Simulation summary

## Bi2WO6 (Aea2)
r2SCAN results
remark: doubtful
electron effective mass m*: 1.42 mₑ

## CoAgCuAl (I-4m2, No. 119), biaxial ε_∥ = -1%, (001) plane
PBEsol results
strain along the (001) plane normal: 1.360 %

## ZrCuSiAs-type LaMnAsO (P4/nmm, No. 129), at a pressure of 4 GPa
CHGNet 0.3.0 (machine-learned potential) results
volume: 19.0 Å³/atom

## anatase HfO₂
PBE results
calculated band-gap energy: 4.63 eV
measured: HfO2 (phase not stated): band gap = 5.65 eV (300 K)

## ScCuOTe (Pmm2, No. 25), (001) biaxial strain, ε_∥ = +3%, ε_⊥ = 0
PBE results
energy difference ΔE with respect to the unstrained lattice: 22.96 meV atom⁻¹
half-trace of the in-plane stress tensor (compression negative): 6.112 GPa

## LaGdCuO₄ (I4mm, No. 107)
MACE-MPA-0 (machine-learned potential) results
frequency of the lowest Γ-point optical mode (negative values denote imaginary frequencies): 105.7 cm-1

## ScPb₂NbO₆ (Pmm2, No. 25)
MACE-MPA-0 (machine-learned potential) results
volume: 14.5 Å³/atom

## Sc3In2Ga3 (P-6m2)
PBE results
formation enthalpy: -0.33 eV atom⁻¹

## GeS₂, sheet, uniaxial ΔL/L_0 = -1.5% along the in-plane direction orthogonal to a shortest lattice vector
WC results
CBM depth below vacuum: 4.06 eV

## CuSe (F-43m)
LDA results
electronic density of states near the Fermi level (within about 0.2 eV): 0.795 states/eV per atom
Fermi velocity averaged over the Fermi surface: 5.367 10⁵ m/s

## Sn₂ZrHfO₆ (Pmm2, No. 25), cell parameters taken from Ge₂ZrHfO₆
HSE06@PBE results
calculated band-gap energy: 2.16 eV

## SnBi₂Te₄, sheet
HSE03 results
calculated direct gap E_g,dir: 1.236 eV

## CdTe, -0.8% strain applied along the [001] axis
Stillinger-Weber (force field) results
volume: 34.3 Å³/atom
measured: unstrained CdTe (F-43m): volume = 34.01 Å³/atom (diffraction)

## SnBi (I-4m2, No. 119), biaxial ε_∥ = +3.6%, (100) plane
r2SCAN results
frequency of the lowest Γ-point optical mode (negative values denote imaginary frequencies): 39.96 cm-1

## BiSbTe (P3m1, No. 156), +3% strain applied along the [1-100] axis
PBEsol results
volume: 32.5 Å³/atom

## α-KHF2 (I4/mcm), +0.75% uniaxial strain along [100]
MACE-MPA-0 (machine-learned potential) results
energy difference ΔE with respect to the unstrained lattice: 0.106 meV atom⁻¹
uniaxial stress σ (positive in tension): 0.314 GPa